Computed values

According to PBEsol, ordered LiAlSe₀.₅S₁.₅ (Fmm2) (ordered P1 structure with 67% unlike-atom pairs) (remark: doubtful: it relaxed to a cell whose proportions differ from the given one's by over 8%) has a relative energy E_rel (reference: C2 ordering) of 21.71 meV atom⁻¹.
Measurements on unstrained SnO2 (P42/mnm) find a band gap of 3.5 eV (approximate). At the PBEsol level, rutile tin dioxide (+0.8% strain applied along the [110] axis) shows a calculated smallest valence-to-conduction band gap at the same k-point of 0.966 eV.
According to PBEsol, CrPt₄Cu₃ (I4/mmm) has a unit-cell parameter a of 3.851 Å, a c lattice constant of 14.43 Å, a ρ of 15.87 g/cc and a mean NN distance of 2.631 Å.
At the PBEsol level, CaYSeS (R3m) shows a calculated energy band gap of 0.00 eV.
At the HSE06 level, InGa₃PBi₃ (Pmm2) (remark: doubtful: it includes the strain energy of another functional's geometry) shows a ΔHf of -0.07 eV atom⁻¹.
According to HSE06, Hf₂TiMoN₂ (Amm2) has a cell volume per atom of 13.6 Å³/atom.
According to PBEsol, CdTa₂O₆ (cadmium metatantalate) (P4₂/mnm) has a modulus of rigidity (Hill average) of 74.53 GPa, a Hill-averaged Young's modulus of 198.6 GPa, a c11 of 247.9 GPa, a c12 of 170.4 GPa and a c13 of 149.0 GPa.
According to SCAN, MgPbSSe (P6̄m2) ((0001) biaxial strain, ε = -0.8%) has a cell volume per atom of 23.0 Å³/atom.
According to PBEsol, Nb4Mo2Co7 (R3m) (+1.2% biaxial strain in the (0001) plane) has a cell volume per atom of 13.1 Å³/atom.
According to MACE-MPA-0 (machine-learned potential), Ir₇Ni₂ (P3̄1m) has a c44 of 149.0 GPa, a Poisson's ratio νH in the Hill approximation of 0.288, a longitudinal wave speed cL in a polycrystal of 5.477 km/s, a polycrystalline transverse sound velocity of 2.986 km/s and a Debye temperature (elastic) of 412.9 K.
Experiment gives CrB2 (hexagonal C32 (AlB2-type), P6/mmm) an ordered moment of 0.5 μB (single crystal, for Cr, neutron scattering). At the LDA level, CrB2 (Cmmm) (spins 90° spiral) shows a maximum site-projected spin moment of 0.960 μ_B.
According to MS2, Ge₅Si₄C₃ (Pm) (under +3.6% shear between [001] and [010]) has an electronic density of states near the Fermi level (within about 0.4 eV) of 0.063 states/eV per atom.
Measurements on unstrained LiO (P63/mmc) find an optical gap of 3.0 eV (powder, 295 K, UV/Vis diffuse reflectance). According to DD-r2SCANH, hexagonal lithium peroxide (P6₃/mmc) (-0.75% strain applied along the [11̄00] axis) has a calculated energy band gap of 6.60 eV.
According to optB88-vdW, CaIr₂Pb₇ (I4/mmm) has an electronic density of states near the Fermi level (within about 0.2 eV) of 0.585 states/eV per atom.
At the r2SCAN level, Hf5Si3 (P63/mcm) (on the lattice of Ti5Si3) shows an electronic density of states near the Fermi level (within about 0.4 eV) of 0.369 states/eV per atom.
At the DSH level, LiH₂I (P2₁/m) shows a calculated smallest valence-to-conduction band gap at the same k-point of 7.449 eV.
According to PBEsol, Pb₃Cd₂Se₅ (R3̄m) has a ΔHf of -0.51 eV atom⁻¹.
According to r2SCAN+SOC, VPd₃ (Pm3̄m) (uniaxial strain ∥ [001]: +4.5%, transverse dimensions constant) (remark: doubtful: the cells may be in different spin or electronic states, so their differences needn't come from the stated change) has a magnetization M of 0.37 μB/atom.
At the r2SCAN level, Ir₂Co₃Rh (Pmm2) shows a ΔHf of 0.05 eV atom⁻¹.
At the r2SCAN level, NaVN₂ (Fd3̄m) (remark: doubtful) shows an orientationally averaged effective hole mass (harmonic average) of 0.301 m0.
At the LDA level, Sc₉In₂GaN₃ (P3̄m1) (using the Ti₉In₂GaN₃ cell parameters) shows a calculated energy band gap of 0.00 eV.
At the HSE06 level, BaSr2Ti3O9 (P4/mmm) (+3% biaxial strain in the (100) plane, other dimensions held) shows a calculated energy band gap of 3.08 eV.
At the PBEsol level, NaSrSbCl₆ (P312) shows a Debye temperature (elastic) of 165.9 K.
According to SOGGA, ordered Hf₂TiSi₀.₅Ge₁.₅ (Amm2) (-1.2% strain applied along the [100] axis) has an electronic density of states near the Fermi level (within about 0.2 eV) of 0.829 states/eV per atom, an E(ε) − E(0) of 1.334 meV atom⁻¹ and a σ (uniaxial, tension positive) of -1.982 GPa.